Computed values

With SOGGA, we obtain for Ag2Zn4NiFe [P4/mmm, tetragonal] a total magnetic moment per atom of 0.27 μB per atom.
With DFT-HSE06, we obtain for SnPbO2 [Pma2] (1 + 1 superlattice) a computed bandgap of 2.21 eV.
With DFT-PBEsol, we obtain for In3Au2 [P-3m1, trigonal] an atomic volume of 22.6 Å³/atom.
With DFT-HSE06, we obtain for GdInAl2 [P4/mmm] an atomic volume of 21.3 Å³/atom.
With MS0, we obtain for RuPtCoNi2Al3 [R3m] (1 + 1 superlattice) an electronic density of states near the Fermi level (within about 0.4 eV) of 0.526 states/eV per atom, an electron spin polarization in an energy window around EF of -7.94 % and a maximum spin magnetic moment on a single atom of 1.883 μ_B.
With DFT-r2SCAN, we obtain for IrGaV6 [Pm-3, cubic] (superlattice with a 1 + 1 repeat) an electronic density of states near the Fermi level (within about 0.4 eV) of 0.893 states/eV per atom.
Calculations on Pb2AgMgLa4 [P4/mmm, tetragonal] (superlattice with a 1 + 1 repeat) with PET-MAD-S 1.6 (machine-learned potential) yield a bulk modulus B of 47 GPa.
Calculations on SnInAu2Ag4 [P3m1, trigonal] (superlattice with a 2 + 2 repeat) with PBEsol+D3(BJ) (remark: doubtful: it includes the strain energy of another functional's geometry) yield an E_form of 0.05 eV atom⁻¹.
With DFT-PBEsol, we obtain for GaAu3Ba [I4mm, tetragonal] an atomic volume of 23.0 Å³/atom.
Calculations on NbScN2 [P63/mmc, hexagonal] with DFT-HSE06 yield a computed bandgap of 0.42 eV.
Calculations on MoCoTa [P-4m2, tetragonal] (superlattice with a 2 + 2 repeat) with DFT-PBEsol yield a volumetric mass density of 12.83 g/cm³, an average nearest-neighbour interatomic distance of 2.561 Å, an a of 4.963 Å, a lattice parameter c of 7.057 Å, an average bond length from Mo to its 6 closest atoms of 2.523 Å and an average bond length from Co to its 6 closest atoms of 2.451 Å.
Calculations on cubic perovskite TiCaO3 with DFT-PBEsol yield an atomic volume of 11.4 Å³/atom. Experimentally, TiCaO3 (Pnma) has a volume of 11.17 Å³/atom (diffraction).
Calculations on TiBaS3 [Pm-3m, cubic] with WC (remark: doubtful: it includes the strain energy of another functional's geometry) yield an E_form of -1.71 eV atom⁻¹.
With DFT-r2SCAN, we obtain for Hf2Zr2C [P4/mmm] (1 + 1 superlattice) an electronic density of states near the Fermi level (within about 0.4 eV) of 1.035 states/eV per atom.
Calculations on NbIrNi4 [F-43m] with PET-OMat-S (machine-learned potential) yield an E_form of -0.25 eV atom⁻¹.
With DFT-PBEsol, we obtain for Ir5Ta [Cmmm, orthorhombic] an atomic volume of 14.5 Å³/atom.
With DFT-HSE06, we obtain for BiIn2Cd2SbSe2 [Pm, monoclinic] (superlattice with a 1 + 1 repeat) (remark: doubtful: it includes the strain energy of another functional's geometry) an E_form of -0.41 eV atom⁻¹.
With r²SCAN+SOC, we obtain for Pt2Ir2PdV [C2/m, monoclinic] (superlattice with a 1 + 1 repeat) an electronic density of states near the Fermi level (within about 0.4 eV) of 1.112 states/eV per atom.
With DFT-r2SCAN, we obtain for Zn2Ag4Ba2SiGe [Pmn21, orthorhombic] (superlattice with a 2 + 2 repeat) an E_form of -0.22 eV atom⁻¹.
With DFT-r2SCAN, we obtain for NbIrSi [F-43m] an atomic volume of 17.3 Å³/atom. As measured, NbIrSi (Pnma) has a volume of 14.76 Å³/atom (diffraction).
Calculations on AlCuSrN [P4/nmm, tetragonal] with DFT-r2SCAN yield an E_form of -0.59 eV atom⁻¹.
With DFT-HSE06, we obtain for SrYO2I [I4mm] an a of 4.100 Å, a lattice parameter c of 13.59 Å, a volumetric mass density of 4.876 g/cm³, an average nearest-neighbour interatomic distance of 2.539 Å and an average bond length from I to its 22 closest atoms of 3.954 Å.
With HISS, we obtain for AlNiPdPt [Pmmm, orthorhombic] an electronic density of states near the Fermi level (within about 0.4 eV) of 0.169 states/eV per atom, an electron spin polarization in an energy window around EF of -8.48 % and a maximum spin magnetic moment on a single atom of 0.932 μ_B.
With DFT-HSE06, we obtain for FeLaGe [P4/nmm, tetragonal] an electronic density of states near the Fermi level (within about 0.4 eV) of 0.635 states/eV per atom, a Hill shear modulus of 33.80 GPa, an isotropic Young's modulus in the Voigt–Reuss–Hill (VRH) scheme of 84.97 GPa, a second-order elastic constant C11 of 164.5 GPa, a second-order elastic constant C12 of 49.17 GPa and a second-order elastic constant C13 of 36.93 GPa.